{"formula": "Nb2Ru", "sg": "Fmmm", "xc": "MACE-MPA-0 (machine-learned potential)", "volume per atom [A^3/atom]": 16.6}
{"formula": "delafossite AgInO2", "case": "ε_[1-100] = -2.4%, uniaxial", "measured": "unstrained AgInO2 (R-3m): volume = 14.63 Å³/atom (diffraction)", "xc": "rMS-RPBEl", "volume per atom [A^3/atom]": 15.1}
{"formula": "LuSbI6", "sg": "C2, #5", "xc": "HSE06+D3", "volume per atom [A^3/atom]": 43.9}
{"formula": "RuRhGa2", "sg": "P4/mmm, #123", "xc": "DFT (PBEsol)", "volume per atom [A^3/atom]": 13.4}
{"formula": "ZnHfN2", "sg": "P3m1, #156", "case": "ε_[0001] = +1.5%, uniaxial", "xc": "r2SCAN meta-GGA", "volume per atom [A^3/atom]": 12.1}
{"formula": "InGaAl2P4", "sg": "Amm2", "case": "+1% biaxial strain in the (001) plane", "xc": "GFN1-xTB (tight binding)", "volume per atom [A^3/atom]": 22.9}
{"formula": "CaHfGeO5", "sg": "C2/c", "xc": "r2SCAN meta-GGA", "volume per atom [A^3/atom]": 13.3}
{"formula": "Fe2AlSi", "sg": "P4/mmm, #123", "xc": "HSE06 hybrid DFT", "volume per atom [A^3/atom]": 10.6}